Simulation summary

We ran HSE06@PBE on the gallium aluminum antimonide Ga3AlSb4 in Pmm2, #25 (uniaxial strain ε = +0.75% along [010]) and found that its calculated direct band gap is 0.908 eV. We ran PBE0@PBE on Ge3Si3N8 in C2, #5 and found that its calculated direct band gap is 5.076 eV. We ran GW (G₀W₀@PBE) on rock-salt BaS and found that its calculated direct band gap is 3.740 eV. In the lab, BaS (Fm-3m) shows a smallest direct gap of 3.94 eV (NaCl structure, 2 K, at X). When SnGeO4 in P2_1/c, #14 (+3% (001) biaxial strain, out-of-plane dimension fixed) is calculated with PBE, the calculated direct band gap is 0.266 eV. When the strontium aluminum oxide SrAl4O7 in C2/c, #15 is calculated with PBEsol, the calculated direct band gap is 3.795 eV. Experimentally, SrAl4O7 (C2/c) has an optical gap of 5.11 eV (powder, doped with 15% Dy3+, combustion synthesis, UV absorption). When delafossite CuInO2 (+2.25% (0001) biaxial strain, out-of-plane dimension fixed) is calculated with PBE0, the calculated direct band gap is 2.944 eV. When Na4Br3Cl in Pm-3m, #221 ((001) in-plane biaxial strain of +2%) is calculated with LDA (VWN), the calculated direct band gap is 3.938 eV. When the cadmium magnesium fluoride CdMg3F8 in C2/m, #12 is calculated with PBEsol, the calculated direct band gap is 5.175 eV. We ran LDA on tetragonal PbTiO3 in P4mm (+1.6% uniaxial strain along [110]) and found that its calculated direct band gap is 1.635 eV. When Cs3ZnCl5 in I4/mcm (+1% uniaxial strain along [100]) is calculated with HSE06@PBE, the calculated direct band gap is 5.851 eV. When the aluminum nitride AlN in Fm-3m, #225 ((110) in-plane biaxial strain of -1.5%) is calculated with HSE06, the calculated direct band gap is 7.437 eV. When AlN (F-43m) is measured, the smallest direct gap is 5.93 eV (film, spectroscopic ellipsometry). When Ba2HgZnO4 in P4/mmm (-2% biaxial strain in the (001) plane) is calculated with HSEsol, the calculated direct band gap is 1.911 eV.